CaInAlGe2 [P3m1] by r2SCAN => volume 23.4 Å³ per atom
ZrPdSn [F-43m] by r2SCAN => volume 21.4 Å³ per atom [measured: volume 21.05 Å³/atom (diffraction)]
ordered Zn0.75Cd0.25Sn2 [Pm-3m] by optB88-vdW => volume 26.8 Å³ per atom
Sc2S2Te [Immm], +1.5% (100) biaxial strain by LDA => volume 23.8 Å³ per atom
LiSrAs [P-6m2] by PBEsol => volume 23.5 Å³ per atom [measured: LiSrAs (Pnma): volume 23.13 Å³/atom (295 K, diffraction)]
ordered Sn0.125Si0.875 [P-4m2], -0.5% (001) biaxial strain by PBEsol => volume 21.4 Å³ per atom
PbSnSSe [P2/m], +1.6% biaxial strain in the (010) plane by HSE06 => volume 27.8 Å³ per atom
TiPtSSe3 [P3m1] by r²SCAN+rVV10 => volume 21.2 Å³ per atom
SrCaRh3Mg [R3m] by PET-OMat-S (machine-learned potential) => volume 19.8 Å³ per atom
Hg4BeS4Se [R3m] by mBEEF => volume 24.3 Å³ per atom
Zr2MnRh [P4/mmm] by PBEsol (remark: doubtful: it relaxed to a cell whose proportions differ from the given one's by over 8%) => volume 16.3 Å³ per atom
Nb4Pd [Fmmm] by PBEsol => volume 16.8 Å³ per atom
Ba2Zn4Bi3P [C222], +3% (001) biaxial strain by r2SCAN => volume 27.3 Å³ per atom
Sr2CdO3 [P-3m1] by PBEsol => volume 15.3 Å³ per atom
ZrTeHBr [R3m] by LDA => volume 20.0 Å³ per atom
La2MgZnN [P4/mmm] by PBEsol => volume 21.9 Å³ per atom
LuInAl2O6 [P-3m1] by SevenNet-l3i5 (machine-learned potential) => volume 11.3 Å³ per atom
Sn2Si7C [R3m], -1.5% (0001) biaxial strain by MACE-MPA-0 (machine-learned potential) => volume 20.6 Å³ per atom
RbPBr6 [C2/m], -1.5% (001) biaxial strain by r2SCAN => volume 34.0 Å³ per atom
rock-salt NaBr, uniaxial strain ∥ [110]: -2% by r2SCAN => volume 25.8 Å³ per atom [measured: unstrained NaBr (Fm-3m): volume 26.65 Å³/atom (305 K, diffraction)]
MoN [P63/mmc], uniaxial strain ∥ [0001]: -0.5% by HSE06 => volume 9.7 Å³ per atom [measured: unstrained MoN (P63mc): volume 10.01 Å³/atom (diffraction)]
β-MoGe2 [I4/mmm] by r2SCAN => volume 15.0 Å³ per atom [measured: MoGe2 (Pnma): volume 15.65 Å³/atom (diffraction)]
InAl4P3As2 [Imm2] by GFN1-xTB (tight binding) => volume 22.3 Å³ per atom
ordered Sn0.5Ge0.25Si0.25 [Fmm2] by PBEsol => volume 29.2 Å³ per atom